First-principles data

Crystal  Symmetry  Case  Functional  Remark  Result  experiment
C5 Nb1 Ti1 W3  P3m1, trigonal  -  LDA  -  magnetic moment per atom 0.0 μ_B/atom  -
gallium sesquiselenide (Ga2Se3)  R-3c, rhombohedral  -  HSE  -  mean atomic volume 21 A^3/atom  Ga2Se3 (Cc): volume 24.56 Å³/atom (diffraction)
Ag3 Hf1 Na1 S4  P-43m, cubic  under +3.38% shear between [001] and [110]  MACE-MPA-0+D3(BJ) (machine-learned potential)  -  E_strained − E_unstrained 0.842 meV atom⁻¹; stress in shear 0.325 GPa  -
Al3 Ga2 Ta1  P-4m2, tetragonal  -  TM  -  formation energy per atom -0.1 eV/atom  -
TiZrS3Se  Pm  -  HSE06+D3  -  unit cell dimension a 6.006 angstrom; lattice parameter b 3.564 angstrom; cell parameter along the c axis 6.170 angstrom; mass per unit volume 3.950 g/cm³; ⟨d_NN⟩ 2.468 angstrom; average distance between Ti and its 6 nearest neighbours 2.474 angstrom  -
CoNiCuSn2  P3m1  on the lattice of CoNiCuAl2  r²SCAN  -  ⟨d_NN⟩ 2.358 angstrom; mean first-shell distance ⟨R⟩ for the Sn site 2.467 angstrom  -
Dy1 Ir1 Si3  I4mm, tetragonal  -  r²SCAN  -  mean atomic volume 17 A^3/atom  -
Cd3 Mg1 S4  P3m1, trigonal  +3% axial strain in the [0001] direction  GGA-PBEsol  -  E_strained − E_unstrained 4.400 meV atom⁻¹; σ_uniaxial (tensile > 0) 2.007 GPa  -
C1 S1 Sc1 Y1  P-3m1, trigonal  -  PET-MAD-S 1.6 (machine-learned potential)  -  wavenumber of the lowest-lying optical phonon at the Brillouin zone centre (negative if imaginary) 86.68 cm-1  -
Pt3 V1  Pm-3m, cubic  +3% axial strain along [001] at fixed cross-section  CHGNet 0.3.0 (machine-learned potential)  without LO-TO splitting  highest Γ-point phonon frequency 115 cm-1  -
Al3 As1 In1 P2 Sb1  P1, triclinic  -  HSE  -  mean atomic volume 24 A^3/atom  -
Au1 H1 Te1  P-1, triclinic  -  r²SCAN+D3(BJ)  -  unit cell dimension a 4.037 angstrom; lattice parameter b 6.471 angstrom; cell parameter along the c axis 6.561 angstrom; mass per unit volume 7.502 g/cm³; ⟨d_NN⟩ 1.982 angstrom  -
S1 Te1 Tl1  P1, triclinic  (001) biaxial strain, ε = +0.75%  r²SCAN  -  wavenumber of the lowest-lying optical phonon at the Brillouin zone centre (negative if imaginary) 32.80 cm-1  -
Hg3 La4 Zn1  P4/mmm, tetragonal  pressurized to 8 GPa  AM05  -  computed energy band gap 0.0 eV  -
CdSiSb2  I-42d  -  PET-OMAD-S (machine-learned potential)  -  mean atomic volume 30 A^3/atom  -
O4 Pb1 Si1  P-421m, tetragonal  -  PET-MAD-S 1.6 (machine-learned potential)  -  mean atomic volume 11 A^3/atom  -